Calculated properties

At the BEEF-vdW level, ZrTi3N4 in No. 65 (compare: mixture) shows an E_f (BEEF-vdW) of -1.604 eV/atom, a BEEF-vdW ensemble standard deviation of the formation energy of 0.231 eV/atom, an ensemble uncertainty of the reaction energy for formation from the competing phases of 7 meV atom⁻¹ and a fraction of the ensemble in which it is lower in energy than the mixture of competing phases of 0.00 %.

According to DFT (r2SCAN), Ag8GaAl2(31-1) in No. 12 has a surface energy of 1.0 J m⁻².

At the DFT (r2SCAN) level, BaMg31Ru32P32 in No. 8 (no spin) shows a ρ of 5.98 g/cm3, a cohesion energy of 4.47 eV/atom and a density of states at the Fermi level of 0.415 per eV per atom.

According to RPBE, Pd13S2(023) in No. 2 has a surface energy of 0.8 J m⁻².

According to a learned potential, on a structure that the potential relaxed and DFT didn't, Bi8In3CrNb4O28 in No. 10 has a mean atomic volume of the structure optimised with a machine-learned potential and not with DFT of 13.44 A^3/atom, a MLIP formation energy (MLIP-relaxed structure, no DFT relaxation) of -1.896 eV/atom and a ΔE_MLIP vs. competing phases (MLIP-relaxed, not DFT-relaxed) of 55 meV atom⁻¹.

At the DFT (r2SCAN) level, Mn12Ge5 in No. 155 (remark: the magnetic order is undecided) shows a magnetic moment of 0.4 μB per atom.

At the DFT (r2SCAN) level, La2Si3O9 in No. 176 shows an εs of 9.

At the the study of adsorption in HSE06+D4 (starting from r2SCAN's structures) level, the (110) surface of Pd6Se in Pnma shows a C* adsorption energy ΔE_ads (hybrid DFT, HSE06+D4) of 1.19 eV.

At the the study of a defect (r2SCAN, against HSE06's band edges) level, the point defect Cr(Ga) in Ga2BiP in No. 122 shows a defect formation energy for a midgap Fermi level, minimized over the allowed atomic chemical potentials of 1.34 eV.

According to an estimate of Ce³⁺'s light (r2SCAN+U ΔSCF and a learned potential's force constants, scaled to measurement), BaMgO2 in No. 152 has an estimated Eem (Ce³⁺, 5d→4f) of 3.15 eV.

According to DFT (r2SCAN), Ni3Cu4Zn in C2/m has a shear modulus G of 67 GPa and a Young's modulus of 180 GPa.

At the r2SCAN+U level, Ba7SrCr8F40 in P1 (remark: the magnetic order is undecided) shows a highest magnetic moment on any atom of 2.38 Bohr magnetons, a magnetic polarization J of 0.00 T and a ferromagnetic stabilization energy relative to the lowest competing magnetic order of -1 meV per magnetic atom.

At the DFT (r2SCAN) level, Th4Ge3Sb in No. 65 shows a ρ of 8.96 g/cm3, an E_hull (compound itself excluded from the hull) of 4 meV atom⁻¹, a cohesion energy of 5.72 eV/atom and a density of states at the Fermi level of 0.36 per eV per atom.

According to r2SCAN+rVV10, the (0001) surface of In3Se4 in R-3m has a WF of 4.1 eV.

At the DFT (r2SCAN) level, Ir7MoN16 in P1 shows a theoretical band gap of 0.0 eV.

According to the study of doping limits (r2SCAN, against HSE06's band edges), LaGaSe2 in No. 11 has an n-type doping limit below the CBM of -0.09 eV.

At the r2SCAN+rVV10 level, AgCuHgSnSe4 in I-4 shows a magnetic moment of 0.0 μB per atom.

At the DFT (r2SCAN) level, the (10-14) surface of CaTi(BO3)2 in R-3 (remark: with the H2O split) shows an E_ads(H2O) on a metal or metalloid ion of -1.18 eV and a H2O adsorption energy minus NH3 adsorption energy on a metal/metalloid cation of 0.02 eV.

According to r2SCAN+U, Ba8ScCr7F40 in P1 has a cell volume per atom of 14 A^3/atom.

According to DFT (r2SCAN), the (112) surface of AgCuSe2 in P42/ncm (remark: perhaps lowered by a distortion) has a surface energy of 0.2 J m⁻².

At the r2SCAN+D4 level, 1T-TaS2 shows a cell volume per atom of 20 A^3/atom. Experiment gives TaS2 (Fmm2) a volume of 35.06 Å³/atom (diffraction).

At the r2SCAN+rVV10 level, Nd5Te7(101) in No. 12 shows a surface energy of 0.6 J m⁻².

According to r2SCAN+rVV10, CaZnSi in No. 194 has a magnetic moment of 0.0 μB per atom.

At the r2SCAN+U level, the neutral point defect V(O) in Sr7CaMn4Fe4O24 in No. 160 shows a M_tot(with vacancy) − M_tot(pristine) of 0.87 Bohr magnetons.

At the DFT (r2SCAN) level, Ti6VIr5 in Cmmm shows a compression modulus of 230 GPa.

At the DFT (r2SCAN) level, PrCoC2 in No. 9 shows an enthalpy of formation of -0.3 eV/atom.

According to DFT (r2SCAN), Li5Cu2Ni3O10 in No. 2 has a cell volume per atom of 8 A^3/atom.

At the DFT (r2SCAN) level, the (201) surface of Nb4O5 in P42/nmc (remark: on (201), next to Nb) shows a r2SCAN H2* dissociation barrier of 0.25 eV, an EFS(H2 dissociation, adjacent fragments, r²SCAN) of -0.67 eV and a transition-state (TS) energy for H2 splitting at the r2SCAN level of -0.11 eV.

According to r2SCAN+U+rVV10, PbTiO3 in R-3 has a theoretical direct band gap of 2.90 eV.

At the DFT (r2SCAN) level, Zr4GaC3 in No. 194 shows an enthalpy of formation of -0.9 eV/atom.

According to r2SCAN+rVV10, Hf4AlP(332) in No. 97 has a WF of 4.2 eV.

At the r2SCAN+U level, Ca24Co5RhO36 in No. 147 shows a cell volume per atom of 12 A^3/atom.